Computed values

formula & symmetry & system & theory & remark & result & experiment \\
\hline
WSi & P4/nmm & (001) surface & DFT-r2SCAN & - & E$_{surf}$ 2.51 J m-2 & - \\
Tl$_2$MoF$_6$ & P$\bar{3}$m1 & - & r²SCAN+U & the magnetic order is undecided & largest site-resolved magnetic moment 1.12 μ_B; magnetisation μ$_{0M}$ 0.16 T; energy gain of the FM state over the most stable alternative spin configuration 0.0 meV per magnetic atom & - \\
CuHg$_2$AlS$_4$ & I$\bar{4}$2m & (100) face & DFT-r2SCAN & - & E$_{surf}$ 0.43 J m-2 & - \\
NdMg$_2$FeO$_6$ & Pc & - & DFT-r2SCAN & - & atomic volume 10.5 Å³/atom & - \\
MnPt$_4$ & Cmmm & (010) face & DFT-r2SCAN & - & work function Φ 5.41 eV & - \\
Ca$_2$ZrSi$_4$O$_{12}$ & P2$_1$/m & - & DFT-HSE06 & - & calculated direct band gap 6.95 eV & - \\
VWO$_4$ & Pbcn & - & DFT-r2SCAN & the magnetic order is undecided & magnetization M 0.00 Bohr magnetons per atom & - \\
Rb$_2$SnO$_2$ & P2$_1$2$_1$2$_1$ & - & DFT-r2SCAN & - & atomic volume 24.4 Å³/atom & volume 24.10 Å³/atom (diffraction) \\
LiNb$_2$O$_5$ & P1 & - & DFT-r2SCAN & - & mass density 4.89 g cm⁻³; decomposition energy ΔE$_d$ (compound minus competing phases) 59 meV atom⁻¹; energy of cohesion 6.32 eV per atom & - \\
Na$_6$CoBr$_8$ & Fm$\bar{3}$m & - & DFT-r2SCAN & - & formation enthalpy -1.56 eV per atom & - \\
perovskite SrBiO$_3$ & - & - & DFT-r2SCAN & - & bulk modulus K 122 GPa & - \\
boric oxide-I & - & - & DFT-r2SCAN & - & modulus of rigidity (G) 50 GPa; Young's modulus (Y) 114 GPa & B2O3 (amorphous): shear modulus 6.8 GPa (glass, listed for glass transition range), Young's modulus 17.5 GPa \\
Th$_3$Ni$_2$B$_2$C$_3$ & I4/mmm & (114) face, treated as non-magnetic & DFT-r2SCAN & - & work function Φ 2.84 eV & - \\
monoclinic Li2ZrO3 & C2/c & - & G₀W₀@r²SCAN (with r²SCAN's spin-orbit coupling added) & - & calculated E$_g$^dir (G0W0+SOC) 6.39 eV; calculated difference between the direct and fundamental band gaps (G0W0+SOC) 0.00 eV & - \\
LaIrGe$_3$ & I4mm & - & DFT-r2SCAN & - & magnetization M 0.00 Bohr magnetons per atom & - \\
calcium magnesium silicide & Pnma & - & r²SCAN+rVV10 & - & modulus of rigidity (G) 45 GPa; Young's modulus (Y) 106 GPa & - \\
nickel tellurite & Pnma & - & r²SCAN+U & - & bulk modulus K 114 GPa & - \\
Re$_3$Fe & Pm$\bar{3}$m & - & DFT-r2SCAN & - & largest site-resolved magnetic moment 2.24 μ_B; magnetisation μ$_{0M}$ 0.36 T; unsigned degree of spin polarisation at E$_F$ 18 %; energy gain of the FM state over the most stable alternative spin configuration 15 meV per magnetic atom & - \\
NdScO3 & Pnma & - & derived from DFT (r²SCAN) & 4f levels left out & r2SCAN mean-field band gap underlying one-shot GW 4.92 eV & - \\
Ni$_3$Cu$_2$Ga & P4/mmm & - & DFT-r2SCAN & - & atomic volume 11.2 Å³/atom & - \\
Mn5Fe & Cmmm & - & DFT-r2SCAN & - & bulk modulus K 81 GPa & - \\
B2 TiOs & - & (100) face & DFT-r2SCAN & - & work function Φ 3.24 eV & - \\
Li$_3$RhAl$_4$ & Im$\bar{3}$m & - & DFT-r2SCAN & - & mass density 3.48 g cm⁻³; decomposition energy ΔE$_d$ (compound minus competing phases) 102 meV atom⁻¹; energy of cohesion 3.43 eV per atom; density of states at the Fermi level 0.24 per eV per atom & - \\
Mg$_7$In$_5$ & C2/m & - & DFT-r2SCAN & - & bulk modulus K 44 GPa & - \\